C6H4CrErNO6 (P212121): calculated and measured properties

Volume
- calculated, r²SCAN+rVV10: 11.2 Å³/atom
- lab: 11.57 Å³/atom (298 K, diffraction)